We ran PBE on rhombohedral SbNiO₃ [R3, No. 146] (remark: doubtful) and found that its c-axis length is 14.59 angstrom.

We ran PET-OMAD-S+D3(BJ) (machine-learned potential) on rhombohedral Sb₂S₃ [R3̄m, No. 166] and found that its average volume per atom is 22.3 A^3/atom. When Sb2S3 (Pnma) is measured, the volume is 24.36 Å³/atom (diffraction).